CsRb2LaF6 in C2/m
functional: PET-MAD-S 1.6 (machine-learned potential)
V/N: 24.2 Å^3/atom

(0 0 1) CaIr4Si2 surface in P42/mnm, 9.6 Å film
functional: r2SCAN
average nearest-neighbor distance: 2.461 Å
film thickness t from the outermost nuclear positions: 7.640 Å
shortest nearest-neighbor distance: 2.313 Å

Na5NpO6 in C2/m, Mg dopant on a Na site (site 3 of 3), 1 in 15
functional: r2SCAN
remark: doubtful: the cell isn't fully relaxed
net spin magnetic moment per cell: 1 μ_B
highest spin moment of any atom: 0.481 μ_B

chalcopyrite magnesium silicon arsenide, Rh dopant on a Mg site, 1 in 16
functional: HSE06
remark: doubtful
calculated maximum gap around the Fermi energy: 0.831 eV
calculated gap between the highest occupied and lowest unoccupied levels: 0.831 eV
observed: undoped MgSiAs2 (I-42d): optical gap 1.83 eV (at an unstated temperature)

MgHf4S8 in C2/m, neutral Hf vacancy defect (site 1 of 2), 26-atom cell, from the pure elements
functional: r2SCAN
E_f: 3.24 eV

Ti2MoAl3 in Cmmm, (100) surface, 8.1 Å film
functional: EAM (force field)
surface energy: 1.26 J/m²

bcc tantalum metal, substitutional Re, 1 in 32
functional: HSEsol
N(E) within ~0.4 eV of EF: 1.012 states/eV per atom

Mg3BN3 in P4/mmm, neutral Mg vacancy (4-fold site), 56-atom cell
functional: HSE06
calculated gap between the highest occupied and lowest unoccupied levels: 0.000 eV
net spin magnetic moment per cell: 2 μ_B
highest spin moment of any atom: 0.353 μ_B

Mg2Ge2SbAs2P in C2
functional: HSE12
calculated electronic band gap: 1.67 eV

BaZrF6 in Cmme, (110) surface, 6.3 Å film
functional: HSE06
surface energy: 0.25 J/m²

MgCu2O3 in Pmmn, Na dopant on a Cu site, 12.5% Na
functional: HSE06
N(E) within ~0.4 eV of EF: 0.142 states/eV per atom

TaWMo6 in P4/mmm, neutral Ta-on-Mo antisite (site 3 of 3), 32-atom cell
functional: PBEsol
N(E) within ~0.4 eV of EF: 0.483 states/eV per atom

MgPbSnSe3 in P3m1, neutral Pb-on-Se antisite defect (next to 3 Mg and 3 Sn), 54-atom cell
functional: HLE16
remark: doubtful
net spin magnetic moment per cell: 2 μ_B
highest spin moment of any atom: 0.385 μ_B

Ti4ZnGeC2 in P-6m2
functional: PBEsol
lowest zone-center optical phonon frequency (negative if imaginary): 90.27 cm-1

HfZrN2O in I4mm, (100) surface, 4.0 Å film
functional: r2SCAN+SOC
electron affinity χ: 1.73 eV

(0001) D019 trinickel aluminide surface, 8.1 Å film
functional: HSE06
remark: doubtful: the cells may be in different spin or electronic states, so their differences needn't come from the stated change
N(E) within ~0.2 eV of EF: 0.263 states/eV per atom
spin polarization around the Fermi energy: 8.92 %
highest spin moment of any atom: 0.869 μ_B